DFT results

AlCoNiSi in F-43m
functional: DFT-r2SCAN
largest atomic magnetic moment: 0.86 μB
volume magnetization μ0M: 0.00 T
absolute spin polarisation at the Fermi level: 0.00 %
energy of the lowest non-ferromagnetic order relative to the ferromagnetic state: -23 meV per magnetic atom

O9V5 in C2/m
functional: DFT-r2SCAN
cell volume per atom: 11.0 Å³/atom
expt.: O9V5 (P-1): volume = 9.99 Å³/atom (diffraction)

C4Mo3Ti in R3m
functional: DFT-r2SCAN
enthalpy of formation: -0.37 eV/atom

F4O4Sn3 in C2/c, vacant fluorine site
functional: the study of a defect (r2SCAN+rVV10, against HSE06's band edges)
mid-gap defect formation energy in the most favourable chemical-potential limit: 0.12 eV

BaCuSeF in P4/nmm
functional: DFT-HSE06
theoretical E_gap: 2.55 eV
expt.: band gap = 3.0 eV (298 K, bulk sample, undoped)

Be2GdHg16LiSe20 in P1
functional: r2SCAN+rVV10
remark: the magnetic order is undecided
largest atomic magnetic moment: 7.00 μB
volume magnetization μ0M: 0.07 T
energy of the lowest non-ferromagnetic order relative to the ferromagnetic state: -3 meV per magnetic atom

2H-molybdenum disulfide
functional: r2SCAN+rVV10
cell volume per atom: 18.2 Å³/atom
expt.: volume = 17.73 Å³/atom (diffraction)

K2O6TaW in Fm-3m
functional: DFT-r2SCAN
shear elastic modulus: 135 GPa
Young's modulus (Y): 336 GPa

ScMgIr2 in Fm-3m, (210) surface
functional: DFT-r2SCAN
surface formation energy: 2.21 J m⁻²

Ba2CaMoO6 in I4/m, neutral O vacancy, O-rich
functional: DFT-r2SCAN
ΔEf: 4.39 eV

Pb2Se2SrTe in P-3m1
functional: DFT-r2SCAN
ε∞ (r2SCAN): 10.39

Be4Ga2Si5Th5(0001) surface in P-3m1
functional: DFT-r2SCAN
surface formation energy: 0.32 J m⁻²